Simulation summary

compound & space group & case & theory & calculated band gap E$_{g}$ [eV] & experiment \\
\hline
BaSrCo4C4 & I422 & - & HSE06 & 0.00 & - \\
Mg2 Pb2 S1 Se3 & P4mm & - & HSE06 & 1.43 & - \\
Ga3 In1 N4 & R3m & lattice parameters set to InAl$_{3}$N$_{4}$ values & r2SCAN+rVV10 & 1.09 & Ga3 In1 N4 (alloy, P63mc): band gap 2.55 eV (film, 105 nm, 295 K, optical transmission) \\
Pd2 Si3 Zr3 & Cmcm & - & PBEsol & 0.00 & - \\
PdAl2 & Fm-3m & -1.5% biaxial strain in the (110) plane & HSE06 & 0.00 & - \\
Mo1 O4 Sr1 & I4/mcm & - & vdW-DF & 2.79 & - \\
Co3 Ti2 Zr1 & P4/mmm & - & HSE06 & 0.00 & - \\
Ba1 Fe1 La2 S5 & I4/mcm & nonmagnetic calculation & revM06 & 3.18 & - \\
Co1 Fe1 Ni10 Pd4 & C2/m & - & HSE06 & 0.00 & - \\
C$_{10}$H$_{6}$N$_{4}$O$_{4}$ & Fmmm & under 1 GPa pressure & vdW-DF3-opt1 & 1.70 & - \\
C$_{7}$H$_{7}$ClO$_{4}$ & P$\bar{1}$ & +4.5% (010) biaxial strain & r2SCAN+D3(BJ) & 3.06 & - \\
Sc2Co2Ge3 & Cmcm & - & HSE06 & 0.00 & - \\
Hg1 Mo1 O4 & C2/c & - & vdW-DF & 2.27 & - \\
As2 Ba1 O8 Ti1 & P$\bar{3}$ & - & ωB97X & 9.81 & - \\
Ag2 Al1 Ti1 & Fm$\bar{3}$m & - & HSEsol & 0.00 & - \\
Mo6MnFeAl4C4 & Cm & - & HSE06 & 0.00 & - \\